Calculated properties

Crystal  Space group  Method  Result  expt.
Chevrel phase InMo6Se8  R-3  r²SCAN  width of the energy window where the principal components of Re ε differ in sign 0.00 eV; CIE 1976 a,b chroma 2; lightness index L* 70; colour coordinate a* 2; b* (yellowness/blueness) 0.00; minimum plasma energy over polarizations 1.38 eV  -
Sc4OSe5  C2/m  r2SCAN+rVV10  net magnetic moment μ 0.00 Bohr magnetons per atom  -
PbBi2HgTe4  P3m1  r2SCAN+rVV10  calculated density 8.04 g cm⁻³; decomposition energy (negative if stable) 37 meV atom⁻¹; cohesive energy (E_coh) 2.62 eV/atom  -
CsCdBi  P63/mmc  r2SCAN+rVV10  calculated density 5.96 g cm⁻³; decomposition energy (negative if stable) 28 meV atom⁻¹; cohesive energy (E_coh) 1.97 eV/atom; density of states at the Fermi level 0.02 per eV per atom  -
YAlSi  P-6m2  r²SCAN  enthalpy of formation -0.66 eV/atom  -
α-ThSi2-type LaGe2  -  r2SCAN+rVV10  enthalpy of formation -0.77 eV/atom  -
Na5O2Cl  Cmmm  r2SCAN+rVV10  calculated density 2.14 g cm⁻³; cohesive energy (E_coh) 3.08 eV/atom  -
AcCuO3  Pm-3m  PBEsol  calculated density 9.56 g cm⁻³; density of states at the Fermi level 0.24 per eV per atom  -
hafnium germanide (Hf3Ge2)  P4/mbm  r²SCAN  calculated VBM–CBM gap 0.00 eV  band gap 0 eV (metallic, no gap)
sodium lanthanum tin selenide (NaLaSnSe4)  Ama2  r2SCAN+rVV10  enthalpy of formation -1.33 eV/atom  -
ScOI  Pmmn  r²SCAN  electron effective mass m* 1.48 m₀  -
Sr2AsCl  I41/amd  r²SCAN  calculated smallest direct band-gap energy Eg,dir 1.47 eV  -
Ba3WO5Cl2  Amm2  G0W0 from r2SCAN  smallest direct quasiparticle gap from G0W0 on top of r2SCAN 5.72 eV; smallest vertical gap minus band gap by single-shot GW on r2SCAN orbitals 0.00 eV  -
potassium lead sulfide (K2Pb2S3)  P2/c  r²SCAN  atomic volume 33.6 Å^3/atom  -
YTiSbO6  P312  HSE06  enthalpy of formation -2.70 eV/atom  -
Rb2LiSeI  P4/nmm  DD-r2SCANH with spin-orbit coupling  calculated VBM–CBM gap 4.33 eV  -
La2SbBr2  P-3m1  r2SCAN+rVV10  atomic volume 34.7 Å^3/atom  -
PbGe4Se5  R3m  HSE06  calculated smallest direct band-gap energy Eg,dir 0.67 eV  -
zirconium copper telluride (Zr6CuTe2)  P-62m  r²SCAN  enthalpy of formation -0.59 eV/atom  -
Pa3Ni6Ga5 intermetallic  Immm  r²SCAN  transport spin polarisation Pt (negative for minority spin) 0.0 %; minimum plasma frequency over all directions 2.30 eV; max. eigenvalue of the ωp tensor 3.42 eV; ρλ 17.9 10⁻¹⁶ Ω m²; resistivity–mean free path product along the most favorable axis 14.5 10⁻¹⁶ Ω m²; ρλ along the worst axis 26.2 10⁻¹⁶ Ω m²  -
RbLu2F7  Cmmm  r²SCAN  static dielectric constant 6.6  -
lithium cadmium indium sulfide (Li3Cd2InS4)  P-3m1  r²SCAN  electron effective mass m* 0.73 m₀  -
sodium mercury oxide (Na2HgO2)  I4/mmm  r²SCAN  atomic volume 15.4 Å^3/atom  volume 15.58 Å³/atom (diffraction)
SrPtSn intermetallic  Pnma  r²SCAN  net magnetic moment μ 0.00 Bohr magnetons per atom  -